## zinc-blende BP, +1.5% axial strain in the [111] direction
PBE+D3(BJ) results
computed smallest direct gap: 3.175 eV
experimental value: BP (F-43m): smallest direct gap = 4.25 eV (film, photo- and electroreflectance)

## In2AlP2As in P3m1
DFT (PBEsol) results
remark: without LO-TO splitting
highest zone-center phonon frequency: 423 cm⁻¹